compound  space group  system  theory  VBM depth below vacuum [eV]  experimental value
Zr2La2O5Te2  I4/mmm, tetragonal  (101) slab, 4.1 Å thick film  r2SCAN+D3(BJ)-ATM  4.30  -
AlZnNO  Pca21, orthorhombic  (100) slab, 11.0 Å thick film  DFT (LDA)  5.79  -
BaBiS2F  P4/nmm  (100) surface, 8.4 Å film  HISS+SOC  5.83  -
Hg2SiTe4  I-42m, tetragonal  (101) slab, 16.7 Å thick film  TM  5.23  -
tin(II) selenide  I4/m, tetragonal  (110) slab, 12.1 Å thick film  DFT (LDA)  5.37  SnSe (orthorhombic (GeS-type, Pnma)): ionisation energy 4.92 eV ((100) face, XPS secondary cut-off)
CaGe2As2  R-3m, rhombohedral  sheet, number of layers: 2  r2SCAN+rVV10  3.99  -
Tl2BeSiTe4  -  (100) film, slab thickness of about 8 Å, surface indexed in the ordered cell  hybrid DFT (HSE06)  5.71  -
In5NP2As2  Cm, monoclinic  (010) slab, 4.1 Å thick film  hybrid DFT (HSE06)  5.81  -
CdK2SbH  P21/m, monoclinic  (100) slab, 7.1 Å thick film  LAK  2.01  -
PtTeSe4  -  neutral vacant Se site (next to 2 Pt and 1 Te) in a sheet, periodic cell with 36 atoms  SG4  4.96  -
RaCa2Sb2  P-3m1  (11-20) surface, 10.3 Å film  DFT (r2SCAN)  3.85  -
La2Se3  P21/m  (100) surface, 8.2 Å film  DFT (LDA)  5.45  -
gallium orthovanadate  Cmcm, orthorhombic  (110) slab, 13.8 Å thick film  r2SCAN+rVV10  4.39  -
thallous fluoride  -  (010) film, thickness ~9 Å, Cs replacing the outermost Tl atoms  rMGGAC  4.03  -
GaAgOS  P21/c, monoclinic  (110) slab, 9.2 Å thick film  hybrid DFT (HSE06)  6.35  -
TaLaCa2O6  C2/m, monoclinic  (010) slab, 11.7 Å thick film  DFT (r2SCAN)  5.58  -
Li2O  Pnma  (010) surface, 6.2 Å film  PBEsol+D3  3.83  -
SrGaAlSe4  P4/nbm  (100) surface, 7.7 Å film  TASK  6.56  -
ZnLaPO  P4/nmm, tetragonal  (100) slab, 10.0 Å thick film  r2SCAN+rVV10  4.01  -
ZrS2I2  -  As at the S position (site 2 of 2) in a sheet, 1 of 12 replaced  hybrid DFT (HSE06)  6.03  -
HgZn4S4Se  Imm2  (100) surface, 3.9 Å film  hybrid DFT (HSE06)  6.27  -
NaBeP  P-6m2  (11-20) surface, 9.1 Å film  SCAN  4.07  -
BaH4O2Br2  C2/c, monoclinic  (001) slab, 11.4 Å thick film  DFT (r2SCAN)  6.75  -
Na3Fr2Br5  C2/m, monoclinic  (100) slab, 13.2 Å thick film  rMGGAC  5.85  -